Within GGA-PBE, orthorhombic perovskite LaO3Sc is found to have a volume of 13.6 Å³/atom. When LaO3Sc (Pnma) is measured, the volume is 13.31 Å³/atom (diffraction).

GaAl2N3 (Cm) (+1% uniaxial strain along [100]) was studied in HSE06@PBE, where its calculated smallest direct gap equals 4.393 eV. As measured, GaAl2N3 (alloy, P63mc) has a band gap of 4.87 eV (film, optical transmittance and reflectance).

the barium strontium tin oxide BaSr2Sn3O9 (P4/mmm, no. 123) (under uniaxial strain of +2.4% in the [110] direction) was studied in r²SCAN, where its volume equals 13.9 Å³/atom.

Within PET-OMat-S (machine-learned potential), BiGe2LiO6 (P4/mmm, no. 123) (P = 3 GPa) is found to have a volume of 10.7 Å³/atom.

Within PBE+U, the iron nickel oxide FeNi2O4 (Fd-3m, no. 227) is found to have a magnetic moment of 0.29 μB/atom.

Within HSE06, the sodium yttrium iron oxide NaY2FeO6 (R-3, no. 148) is found to have a calculated band gap of 2.78 eV.

PtS3SeSn (Ima2, no. 46) was studied in r²SCAN, where its electron effective mass equals 0.44 m_e.

Within r²SCAN, the vanadium tantalum niobium nitride VTa2NbN4 (P3m1, no. 156) (P = 3 GPa) is found to have a lattice constant a of 3.103 Å, a lattice constant c of 11.74 Å, a density of 9.527 g/cm³, a mean distance to the nearest neighbour of 1.929 Å, a shortest distance from Nb to its first shell of neighbours of 1.977 Å and a longest distance from Nb to its first shell of neighbours of 2.111 Å.

the bismuth iron aluminum oxide Bi2FeAlO6 (P4/mmm, no. 123) (P = 6 GPa) was studied in GGA-PBE, where its change in volume equals -3.002 %.

ordered MnCd0.5Zn0.5O2 (P4/mmm, no. 123) was studied in LDA (remark: not the ground state), where its magnetic moment equals 1.22 μB/atom.

L12 MnNi3 was studied in r²SCAN, where its elastic Debye temperature equals 496.1 K.

Within MS2, wurtzite SZn (P63mc, no. 186) (under uniaxial strain of -0.5% in the [0001] direction) is found to have a volume of 19.5 Å³/atom. When unstrained SZn (P63mc) is measured, the volume is 19.81 Å³/atom (diffraction).

Within PBE+D3(BJ), a 2D form of Cl3Ga4N3 (εxx = +2%, other strain components zero, x ∥ shortest lattice vector) (remark: doubtful) is found to have an ionization potential of 6.54 eV.

Within r2SCAN+rVV10, Al3AsP2 (P3m1, no. 156) is found to have a shear modulus (Hill average) of 49.34 GPa, a Young's modulus (Hill average) of 124.6 GPa, an elastic constant C11 of 162.9 GPa, an elastic constant C12 of 54.82 GPa and an elastic constant C13 of 44.33 GPa.

Li2NbO6Sb (R-3, no. 148) (in the Li2NbBiO6 lattice) was studied in SevenNet-l3i5 (machine-learned potential) (remark: without LO-TO splitting), where its highest zone-center phonon equals 759 cm-1.

MnCoAl2 intermetallic (P4/mmm, no. 123) was studied in SevenNet-0 (machine-learned potential), where its formation energy equals -0.48 eV/atom.